Within r2SCAN, half-Heusler TiFeSb is found to have a largest atomic moment of 2.04 μB, a magnetisation of 0.21 T and a size of the spin polarisation at Fermi level of 84 %.
Within r2SCAN, a (303̄1)-oriented SrPd₆As₄ surface in #187 is found to have a surface energy of 0.8 J/m².
Co₉Si₄B₂ in #121 was studied in r2SCAN, where its energy of the cheapest swap of two unlike atoms equals 1.75 eV.
Ni₄B₃ in #62 was studied in r2SCAN, where its volume equals 8 Å³ per atom. In the lab, Ni4B3 (Pnma) shows a volume of 8.36 Å³/atom (diffraction).